PET-MAD-S 1.6 (machine-learned potential) run on antifluorite Na2Se in Fm-3m finished: mean κ_lat (T = 300 K) = 4.716 W/m-K, directionally averaged lattice thermal conductivity at room temperature without isotope scattering = 4.775 W/m-K
PET-OMat-S (machine-learned potential) run on HfNiGe in F-43m, -1.2% biaxial strain in the (001) plane finished: mean κ_lat (T = 300 K) = 18.43 W/m-K, 300 K lattice thermal conductivity (LTC) transverse to the c axis = 18.87 W/m-K, c-axis lattice thermal conductivity at room temperature = 17.56 W/m-K, directionally averaged lattice thermal conductivity at room temperature without isotope scattering = 19.23 W/m-K
PET-OMat-S (machine-learned potential) run on KLaTe2 in R-3m finished: mean κ_lat (T = 300 K) = 2.025 W/m-K, 300 K lattice thermal conductivity (LTC) transverse to the c axis = 2.479 W/m-K, c-axis lattice thermal conductivity at room temperature = 1.116 W/m-K, directionally averaged lattice thermal conductivity at room temperature without isotope scattering = 2.050 W/m-K
PET-MAD-S 1.6+D3(BJ) (machine-learned potential) run on rock-salt SrS, +3% biaxial strain in the (111) plane finished: mean κ_lat (T = 300 K) = 9.978 W/m-K, 300 K lattice thermal conductivity (LTC) transverse to the c axis = 10.11 W/m-K, c-axis lattice thermal conductivity at room temperature = 9.716 W/m-K, directionally averaged lattice thermal conductivity at room temperature without isotope scattering = 10.04 W/m-K
PET-OMAD-S (machine-learned potential) run on alpha-quartz SiO2, at 2 GPa finished: mean κ_lat (T = 300 K) = 8.280 W/m-K, 300 K lattice thermal conductivity (LTC) transverse to the c axis = 5.745 W/m-K, c-axis lattice thermal conductivity at room temperature = 13.35 W/m-K, directionally averaged lattice thermal conductivity at room temperature without isotope scattering = 8.300 W/m-K; vs experiment: SiO2 (low-quartz, P3121) at ambient pressure: thermal conductivity = 7.6 W/(m K) (298 K, average over crystal directions); SiO2 (quartz, P3121) at ambient pressure: thermal conductivity = 13 W/(m K) (single crystal, along c, approximate value); SiO2 (α-quartz, P3121) at ambient pressure: thermal conductivity = 0.0621 W/(cm K) (single crystal, in the basal plane, 300 K)
PET-OMAD-S+D3(BJ) (machine-learned potential) run on chalcopyrite MgGeAs2 finished: mean κ_lat (T = 300 K) = 5.674 W/m-K, 300 K lattice thermal conductivity (LTC) transverse to the c axis = 5.760 W/m-K, c-axis lattice thermal conductivity at room temperature = 5.503 W/m-K, directionally averaged lattice thermal conductivity at room temperature without isotope scattering = 5.738 W/m-K
PET-OMat-S (machine-learned potential) run on CaMg2As2 in P-3m1, at 1 GPa finished: mean κ_lat (T = 300 K) = 5.963 W/m-K, 300 K lattice thermal conductivity (LTC) transverse to the c axis = 6.242 W/m-K, c-axis lattice thermal conductivity at room temperature = 5.406 W/m-K, directionally averaged lattice thermal conductivity at room temperature without isotope scattering = 6.032 W/m-K
PET-OMat-S (machine-learned potential) run on Rb2HgO2 in I4/mmm finished: mean κ_lat (T = 300 K) = 1.030 W/m-K, 300 K lattice thermal conductivity (LTC) transverse to the c axis = 0.819 W/m-K, c-axis lattice thermal conductivity at room temperature = 1.452 W/m-K, directionally averaged lattice thermal conductivity at room temperature without isotope scattering = 1.032 W/m-K
DFT (PBEsol) run on antifluorite Li2O (remark: doubtful) finished: mean κ_lat (T = 300 K) = 19.19 W/m-K, directionally averaged lattice thermal conductivity at room temperature without isotope scattering = 19.76 W/m-K
DFT (PBEsol) run on rock-salt MgS finished: mean κ_lat (T = 300 K) = 18.09 W/m-K, directionally averaged lattice thermal conductivity at room temperature without isotope scattering = 19.02 W/m-K
PET-OMat-S (machine-learned potential) run on 2H-SiC in P6_3mc, +1.6% biaxial strain in the (0001) plane finished: mean κ_lat (T = 300 K) = 295.9 W/m-K, 300 K lattice thermal conductivity (LTC) transverse to the c axis = 304.6 W/m-K, c-axis lattice thermal conductivity at room temperature = 278.6 W/m-K, directionally averaged lattice thermal conductivity at room temperature without isotope scattering = 327.6 W/m-K; vs experiment: unstrained SiC (4H, P63mc): thermal conductivity = 345 W/(m K) (single crystal, along c, 300 K, semi-insulating); unstrained SiC (6H, P63mc): thermal conductivity = 4.9 W/(cm K) (in the basal plane, 298 K); unstrained SiC (phase not stated): thermal conductivity = 5 W/(cm K) (approximate value)
PET-OMAD-S (machine-learned potential) run on half-Heusler ScPdSb in F-43m finished: mean κ_lat (T = 300 K) = 12.54 W/m-K, directionally averaged lattice thermal conductivity at room temperature without isotope scattering = 12.78 W/m-K
PET-OMat-S (machine-learned potential) run on zinc-blende CdSe in F-43m, at 4.5 GPa finished: mean κ_lat (T = 300 K) = 6.005 W/m-K, directionally averaged lattice thermal conductivity at room temperature without isotope scattering = 6.171 W/m-K; vs experiment: CdSe (wurtzite, P63mc) at ambient pressure: thermal conductivity = 6.2 W/(m K) (single crystal)
DFT (PBEsol) run on zinc-blende CdTe in F-43m (remark: doubtful) finished: mean κ_lat (T = 300 K) = 6.092 W/m-K, directionally averaged lattice thermal conductivity at room temperature without isotope scattering = 6.241 W/m-K; vs experiment: thermal conductivity = 0.06 W/(cm K) (300 K)
PET-OMat-S (machine-learned potential) run on LiPN2 in I-42d, at 10 GPa finished: mean κ_lat (T = 300 K) = 58.26 W/m-K, 300 K lattice thermal conductivity (LTC) transverse to the c axis = 56.24 W/m-K, c-axis lattice thermal conductivity at room temperature = 62.29 W/m-K, directionally averaged lattice thermal conductivity at room temperature without isotope scattering = 61.38 W/m-K
PET-MAD-S 1.6 (machine-learned potential) run on layered LiCoO2 in R-3m, at 3 GPa finished: mean κ_lat (T = 300 K) = 29.55 W/m-K, 300 K lattice thermal conductivity (LTC) transverse to the c axis = 39.80 W/m-K, c-axis lattice thermal conductivity at room temperature = 9.053 W/m-K, directionally averaged lattice thermal conductivity at room temperature without isotope scattering = 30.12 W/m-K; vs experiment: LiCoO2 (R-3m) at ambient pressure: thermal conductivity = 4 W/(m K) (polycrystal, 280 K, steady-state)
DFT (PBEsol) run on BN in F-43m finished: mean κ_lat (T = 300 K) = 883.4 W/m-K, directionally averaged lattice thermal conductivity at room temperature without isotope scattering = 1851 W/m-K; vs experiment: thermal conductivity = 6 W/(cm K) (cubic, polycrystal)
PET-OMAD-S (machine-learned potential) run on rutile ZnF2 in P4_2/mnm, +1% biaxial strain in the (001) plane finished: mean κ_lat (T = 300 K) = 6.909 W/m-K, 300 K lattice thermal conductivity (LTC) transverse to the c axis = 6.019 W/m-K, c-axis lattice thermal conductivity at room temperature = 8.690 W/m-K, directionally averaged lattice thermal conductivity at room temperature without isotope scattering = 6.977 W/m-K
PET-MAD-S 1.6 (machine-learned potential) run on BeZnS2 in R3m finished: mean κ_lat (T = 300 K) = 28.80 W/m-K, 300 K lattice thermal conductivity (LTC) transverse to the c axis = 30.70 W/m-K, c-axis lattice thermal conductivity at room temperature = 24.98 W/m-K, directionally averaged lattice thermal conductivity at room temperature without isotope scattering = 31.09 W/m-K
PET-OMat-S (machine-learned potential) run on ScInN2 in P3m1 (remark: doubtful) finished: mean κ_lat (T = 300 K) = 38.83 W/m-K, 300 K lattice thermal conductivity (LTC) transverse to the c axis = 48.05 W/m-K, c-axis lattice thermal conductivity at room temperature = 20.40 W/m-K, directionally averaged lattice thermal conductivity at room temperature without isotope scattering = 38.95 W/m-K
DFT (PBEsol) run on CdF2 in P4_2/mnm (remark: doubtful) finished: mean κ_lat (T = 300 K) = 2.981 W/m-K, 300 K lattice thermal conductivity (LTC) transverse to the c axis = 2.748 W/m-K, c-axis lattice thermal conductivity at room temperature = 3.449 W/m-K, directionally averaged lattice thermal conductivity at room temperature without isotope scattering = 2.988 W/m-K; vs experiment: CdF2 (Fm-3m): thermal conductivity = 4.3 W/(m K) (300 K), thermal conductivity = 4.4 W/(m K) (300 K, steady-state longitudinal heat flow)
PET-OMAD-S+D3(BJ) (machine-learned potential) run on cubic diamond (C), +1% biaxial strain in the (001) plane finished: mean κ_lat (T = 300 K) = 1948 W/m-K, 300 K lattice thermal conductivity (LTC) transverse to the c axis = 1960 W/m-K, c-axis lattice thermal conductivity at room temperature = 1925 W/m-K, directionally averaged lattice thermal conductivity at room temperature without isotope scattering = 2620 W/m-K; vs experiment: unstrained C (Fd-3m): thermal conductivity = 2200 W/(m K) (300 K); unstrained C (diamond, Fd-3m): thermal conductivity = 2000 W/(m K) (293 K)
PET-OMat-S (machine-learned potential) run on ScGaN2 in R-3m, at 4 GPa finished: mean κ_lat (T = 300 K) = 10.32 W/m-K, 300 K lattice thermal conductivity (LTC) transverse to the c axis = 10.87 W/m-K, c-axis lattice thermal conductivity at room temperature = 9.222 W/m-K, directionally averaged lattice thermal conductivity at room temperature without isotope scattering = 10.37 W/m-K
PET-OMAD-S (machine-learned potential) run on epsilon-FeSi in P213 finished: mean κ_lat (T = 300 K) = 15.44 W/m-K, directionally averaged lattice thermal conductivity at room temperature without isotope scattering = 15.64 W/m-K; vs experiment: thermal conductivity = 10 W/(m K) (298 K)
PET-OMat-S+D3(BJ) (machine-learned potential) run on marcasite-type RuAs2, at 4 GPa finished: mean κ_lat (T = 300 K) = 39.84 W/m-K, directionally averaged lattice thermal conductivity at room temperature without isotope scattering = 42.25 W/m-K; vs experiment: RuAs2 (Pnnm) at ambient pressure: thermal conductivity = 16 W/(m K) (polycrystal, 295 K, laser flash)
PET-OMAD-S+D3(BJ) (machine-learned potential) run on B2AsSb in P-4m2, -2.25% biaxial strain in the (001) plane finished: mean κ_lat (T = 300 K) = 182.9 W/m-K, 300 K lattice thermal conductivity (LTC) transverse to the c axis = 202.7 W/m-K, c-axis lattice thermal conductivity at room temperature = 143.3 W/m-K, directionally averaged lattice thermal conductivity at room temperature without isotope scattering = 204.0 W/m-K
PET-OMAD-S (machine-learned potential) run on zinc-blende AlP, -1% uniaxial strain along [111] finished: mean κ_lat (T = 300 K) = 87.66 W/m-K, 300 K lattice thermal conductivity (LTC) transverse to the c axis = 89.29 W/m-K, c-axis lattice thermal conductivity at room temperature = 84.41 W/m-K, directionally averaged lattice thermal conductivity at room temperature without isotope scattering = 87.66 W/m-K; vs experiment: unstrained AlP (F-43m): thermal conductivity = 0.9 W/(cm K), or 90 W/(m K) (300 K); unstrained AlP (cubic, F-43m): thermal conductivity = 92 W/(m K); unstrained AlP (zincblende, F-43m): thermal conductivity = 90 W/(m K) (298 K)
PET-MAD-S 1.6 (machine-learned potential) run on fluorite CaF2, -2% biaxial strain in the (001) plane finished: mean κ_lat (T = 300 K) = 11.23 W/m-K, 300 K lattice thermal conductivity (LTC) transverse to the c axis = 10.87 W/m-K, c-axis lattice thermal conductivity at room temperature = 11.95 W/m-K, directionally averaged lattice thermal conductivity at room temperature without isotope scattering = 11.29 W/m-K; vs experiment: unstrained CaF2 (Fm-3m): thermal conductivity = 10 W/(m K) (300 K); unstrained CaF2 (cubic, Fm-3m): thermal conductivity = 9.71 W/(m K) (single crystal, 309 K)
PET-OMat-S (machine-learned potential) run on BaHgO2 in R-3m finished: mean κ_lat (T = 300 K) = 5.322 W/m-K, 300 K lattice thermal conductivity (LTC) transverse to the c axis = 4.379 W/m-K, c-axis lattice thermal conductivity at room temperature = 7.207 W/m-K, directionally averaged lattice thermal conductivity at room temperature without isotope scattering = 5.345 W/m-K
PET-OMat-S (machine-learned potential) run on antifluorite Li2Te, at 4.5 GPa finished: mean κ_lat (T = 300 K) = 12.24 W/m-K, directionally averaged lattice thermal conductivity at room temperature without isotope scattering = 13.14 W/m-K
PET-OMAD-S (machine-learned potential) run on CaMg2Sb2 in P-3m1, at 1 GPa finished: mean κ_lat (T = 300 K) = 5.230 W/m-K, 300 K lattice thermal conductivity (LTC) transverse to the c axis = 5.144 W/m-K, c-axis lattice thermal conductivity at room temperature = 5.401 W/m-K, directionally averaged lattice thermal conductivity at room temperature without isotope scattering = 5.289 W/m-K; vs experiment: CaMg2Sb2 (P-3m1) at ambient pressure: thermal conductivity = 4.55 W/(m K) (polycrystal, 295 K, laser flash)
PET-OMAD-S (machine-learned potential) run on ZnAl2S4 in Fd-3m finished: mean κ_lat (T = 300 K) = 12.34 W/m-K, directionally averaged lattice thermal conductivity at room temperature without isotope scattering = 12.56 W/m-K